First-principles data

Task: estimate the BLYP result for RhCu<sub>11</sub> (C2/m).
Answer: cell volume per atom 12.7 Å^3/atom

Q: What does r2SCAN give for CuAlTe<sub>2</sub> (copper aluminum ditelluride) (I-42d) (+1.5% isotropic strain within the (001) plane)?
A: The cell volume per atom is 27.7 Å^3/atom.

Q: What does PET-OMAD-S (machine-learned potential) give for Mn2Hf3Si4 (C2/m) (+0.75% biaxial strain in the (001) plane)?
A: The cell volume per atom is 15.1 Å^3/atom.

Task: estimate the r2SCAN+D4 result for Cd3Bi2S2Cl8 (C2/m).
Answer: cell volume per atom 26.1 Å^3/atom

Q: What does PBEsol give for Ag<sub>2</sub>ZnAsSeS<sub>3</sub> (Cm) (Cm ordered phase, 67% dissimilar pairs)?
A: The cell volume per atom is 22.3 Å^3/atom.

As measured, YZn (Pm-3m) has a volume of 22.90 Å³/atom (diffraction).
Q: What does CHGNet 0.3.0 (machine-learned potential) give for B2 YZn (Pm-3m)?
A: The cell volume per atom is 23.1 Å^3/atom.

Measurements on VSi2 (P6422) find a volume of 12.82 Å³/atom (diffraction).
Task: estimate the r2SCAN result for VSi2 (Fm-3m).
Answer: cell volume per atom 16.0 Å^3/atom

Experiment gives SrBiO3 (P21/c) a volume of 15.38 Å³/atom (diffraction).
Q: What does WC give for SrBiO3 (C2/m)?
A: The cell volume per atom is 15.5 Å^3/atom.

Q: What does PBEsol give for UFe2P2 (P4/nmm)?
A: The cell volume per atom is 13.1 Å^3/atom.

Task: estimate the PET-OMAD-S (machine-learned potential) result for LaLiCdAs<sub>2</sub> (P3m1) (+1.5% isotropic strain within the (0001) plane).
Answer: cell volume per atom 23.7 Å^3/atom

Task: estimate the HSE06 result for Y2Ni2Zn (Immm).
Answer: cell volume per atom 18.5 Å^3/atom

Task: estimate the PBEsol result for Ta<sub>4</sub>AuC<sub>2</sub>As (P-6m2) (+1.6% isotropic strain within the (0001) plane).
Answer: cell volume per atom 14.6 Å^3/atom

Task: estimate the HSE06 result for CsRb<sub>3</sub>Pd<sub>2</sub>H<sub>8</sub> (P-4) (under an applied pressure of 1 GPa).
Answer: cell volume per atom 20.9 Å^3/atom

In experiments on C3H3N3S3 (P-1) at ambient pressure, the volume is 13.54 Å³/atom (173 K, diffraction).
Q: What does HSE06+D3(BJ) give for C<sub>3</sub>H<sub>3</sub>N<sub>3</sub>S<sub>3</sub> (P-1) (under an applied pressure of 1 GPa)?
A: The cell volume per atom is 12.6 Å^3/atom.

Task: estimate the HSE06 result for ZnGa<sub>2</sub>SnO<sub>6</sub> (R3).
Answer: cell volume per atom 10.5 Å^3/atom

Task: estimate the rVV10 result for C2ZnN2Se2 (P21/c).
Answer: cell volume per atom 19.5 Å^3/atom

Experimentally, unstrained Ni3Sn (P63/mmc) has a volume of 12.89 Å³/atom (diffraction).
Task: estimate the PET-MAD-S 1.6 (machine-learned potential) result for Ni3Sn (P63/mmc) (+2% uniaxial strain along [11-20]).
Answer: cell volume per atom 12.6 Å^3/atom

Experimentally, NbPt3 (P21/m) has a volume of 15.35 Å³/atom (diffraction).
Q: What does PBEsol give for NbPt<sub>3</sub> (Pm-3m)?
A: The cell volume per atom is 15.4 Å^3/atom.

Task: estimate the SevenNet-l3i5 (machine-learned potential) result for Hf3Nb2Pt (Cmmm).
Answer: cell volume per atom 19.5 Å^3/atom

Task: estimate the HISS result for W<sub>3</sub>Au (Pm-3n).
Answer: cell volume per atom 15.8 Å^3/atom

Q: What does MACE-MPA-0+D3(BJ) (machine-learned potential) give for ordered GaSe<sub>0.75</sub>S<sub>0.25</sub> (Cm)?
A: The cell volume per atom is 23.9 Å^3/atom.

Task: estimate the PET-OMat-S (machine-learned potential) result for MnTiF6 (Fm-3m) (-1% biaxial strain in the (111) plane).
Answer: cell volume per atom 16.1 Å^3/atom

Task: estimate the PET-MAD-S 1.6 (machine-learned potential) result for GaAlB2P4 (P3m1).
Answer: cell volume per atom 15.8 Å^3/atom

Task: estimate the PET-OMAD-S (machine-learned potential) result for Hf<sub>3</sub>NbCN<sub>2</sub> (Imm2) (+0.5% [001] uniaxial strain).
Answer: cell volume per atom 12.9 Å^3/atom

Q: What does PBEsol give for Pb2SnCd2Te5 (R3m)?
A: The cell volume per atom is 30.3 Å^3/atom.

Q: What does r2SCAN give for Ga<sub>4</sub>Al<sub>4</sub>AsPSb<sub>6</sub> (Cm) (under an applied pressure of 6 GPa)?
A: The cell volume per atom is 25.1 Å^3/atom.

Task: estimate the PET-OMat-S (machine-learned potential) result for Sr<sub>2</sub>MgNbO<sub>6</sub> (C2/m) (-1.5% isotropic strain within the (001) plane).
Answer: cell volume per atom 13.1 Å^3/atom

Task: estimate the PBEsol result for Ir6CoNi (C2/m) (spins parallel).
Answer: cell volume per atom 13.2 Å^3/atom

Q: What does rVV10 give for Kr (krypton) (Fm-3m)?
A: The cell volume per atom is 42.3 Å^3/atom.

Task: estimate the PET-OMat-S (machine-learned potential) result for Pb<sub>2</sub>CdSnTe<sub>4</sub> (Cccm) (-0.8% [100] uniaxial strain).
Answer: cell volume per atom 33.0 Å^3/atom

Experimentally, unstrained NiO (Fm-3m) has a volume of 9.08 Å³/atom (diffraction).
Task: estimate the LDA result for bunsenite (nickel oxide) (-0.8% isotropic strain within the (001) plane) (remark: not the ground state; doubtful).
Answer: cell volume per atom 8.2 Å^3/atom

In the lab, BiScO3 (C2) shows a volume of 13.73 Å³/atom (diffraction).
Task: estimate the r2SCAN result for BiScO3 (R3m).
Answer: cell volume per atom 14.7 Å^3/atom